Computed values

Na3InZrSiO4(PO4)2 (#9) by HSE06 hybrid DFT => computed smallest direct gap 5.79 eV
KZnAsO4 (I-4) by HSE06 hybrid DFT => computed smallest direct gap 5.43 eV
Sr3In(BO3)3 (#148) by HSE06 hybrid DFT => computed smallest direct gap 5.77 eV, computed band gap including spin-orbit coupling 5.63 eV
YFeW2O8 (P-1) by r²SCAN+U => computed smallest direct gap 1.44 eV
Ca5Si2N6 (C2/c) by r²SCANh => computed smallest direct gap 3.54 eV, mass per unit volume 3.08 g/cm^3, formation energy ΔEcp relative to the most competing phases -33 meV atom⁻¹
ordered Mg0.5Cd0.5Te0.75Se0.25 (#8) by HSE06 hybrid DFT => computed smallest direct gap 2.10 eV
VRe2O9 (#36) by HSE06 hybrid DFT => computed smallest direct gap 3.22 eV
Ca3SbBO3 (P63/mmc) by HSE06 hybrid DFT => computed smallest direct gap 3.22 eV
YBO3 (yttrium borate) (#167) by HSE06 hybrid DFT => computed smallest direct gap 7.06 eV, mass per unit volume 4.14 g/cm^3, formation energy ΔEcp relative to the most competing phases 35 meV atom⁻¹
Zn2As2O7 (C2/c) by HSE06 hybrid DFT => computed smallest direct gap 4.36 eV, mass per unit volume 4.77 g/cm^3, formation energy ΔEcp relative to the most competing phases 6 meV atom⁻¹
α-cesium fluorosulfite by HSE06 hybrid DFT => computed smallest direct gap 6.20 eV
LiH3As2O7 (#2) by HSE06 hybrid DFT => computed smallest direct gap 5.72 eV
Mg(NH3)2Cl2 (magnesium chloride diammoniate) (#74) by HSE06 hybrid DFT => computed smallest direct gap 6.41 eV
MgZrO3 (magnesium zirconate) (#148) by HSE06 hybrid DFT => computed smallest direct gap 6.25 eV
Y2Pt2O7 (Fd-3m) by HSE06 hybrid DFT => computed smallest direct gap 3.61 eV
dolomite-type barium titanium borate (#148) by HSE06 hybrid DFT => computed smallest direct gap 4.24 eV
PdSe6I2 (#2) by optB86b-vdW => computed smallest direct gap 0.41 eV
MgGa2SiN4 (I-42m) by HSE06 hybrid DFT => computed smallest direct gap 4.37 eV
BaPo (barium polonide) (#225) by HSE06 hybrid DFT => computed smallest direct gap 2.54 eV
ordered In0.5Ga0.5As0.5P0.5 (#9) by HSE06 hybrid DFT => computed smallest direct gap 1.41 eV, computed band gap including spin-orbit coupling 1.35 eV
Ba2SrSeO6 (#225) by HSE06 hybrid DFT => computed smallest direct gap 4.67 eV
LiCaBi (#216) by HSE06 hybrid DFT => computed smallest direct gap 1.94 eV, computed band gap including spin-orbit coupling 1.43 eV
Ba3Sc2F12 (#127) by HSE06 hybrid DFT => computed smallest direct gap 8.61 eV
CaZn2Sb2 (#164) by HSEsol => computed smallest direct gap 0.44 eV, mass per unit volume 5.53 g/cm^3, formation energy ΔEcp relative to the most competing phases -51 meV atom⁻¹ [measured: band gap = 0.26 eV (polycrystal, thermal gap from the Seebeck maximum)]